Calculated properties

With HSE06, we obtain for copper germanate (Pmma, No. 51) a volume of 13 Å³/atom. Experiment gives CuGeO3 (Pmma) a volume of 11.98 Å³/atom (diffraction).

Calculations on C14 Laves phase TbRe2 with r²SCAN yield a volume of 19 Å³/atom.

With HSE06, we obtain for Ba6 Hf5 Ni1 O18 (R-3m, No. 166) a calculated bandgap of 3.1 eV.

With rev-vdW-DF2, we obtain for Ge2 O2 Pt1 Rb6 S6 (P-1, No. 2) an enthalpy of formation of -1.2 eV/atom.

With r²SCAN, we obtain for the (10-13) facet of Bi2 Mn3 Sb1 (P63/mmc, No. 194) a workfunction of 4.0 eV.

Calculations on the (110) facet of Ag3 Ge2 P6 Si3 (I-43m, No. 217) with r2SCAN+rVV10 yield a VBM depth below vacuum of 5.3 eV.

With r²SCAN, we obtain for Pb2 Tl1 (P-3m1, No. 164) a volume of 31 Å³/atom.

Calculations on sphene (calcium titanium silicate) (C2/c, No. 15) with HSE06 yield a calculated direct band gap of 4.80 eV.

With r2SCAN+rVV10, without spin-orbit coupling, at 300 K, we obtain for LiH (Fm-3m) an electron density-of-states effective mass of 1.04 mₑ and a density of states effective mass of holes mdh of 2.96 mₑ.

With HSE06, we obtain for In1 N1 S1 Zn1 (Pmn21, No. 31) a minimum vertical separation between the two lowest conduction bands near the CBM (HSE06, up to 5 eV) of 2.34 eV.

Calculations on Cu1 O2 Rh1 (R-3m, No. 166) with r2SCAN+U yield a calculated direct band gap of 0.94 eV.

Calculations on Zr8Tc (R-3) with r²SCAN yield a mass density of 6.91 g/cm3, an energy relative to competing phases of 16 meV atom⁻¹, an E_coh of 5.84 eV/atom and a DOS at the Fermi level of 1.18 per eV per atom.

Calculations on Ba3 Ga3 N5 (P-1, No. 2) with HSE06 yield a calculated bandgap of 2.4 eV.

With r²SCAN, we obtain for the (0001) facet of Mg1 Pb1 S2 (R-3m, No. 166) a specific surface energy of 0.4 J/m².

With r2SCAN+rVV10, we obtain for As1 Au2 Sb1 Te2 (P21, No. 4) a lattice thermal conductivity along the most conductive direction at 300 K (BTE, r2SCAN) of 4.51 W/m·K.

Calculations on Be1 Ga1 N1 S1 (R3m, No. 160) with HSEsol yield a calculated direct band gap of 1.04 eV, a mass density of 4.19 g/cm3 and an energy relative to competing phases of 73 meV atom⁻¹.